Simulation summary

1. lanthanum copper oxyselenide in P4/nmm: DFT (PBE) cell volume per atom 18.4 Å³ per atom [measured: volume 18.19 Å³/atom (diffraction)]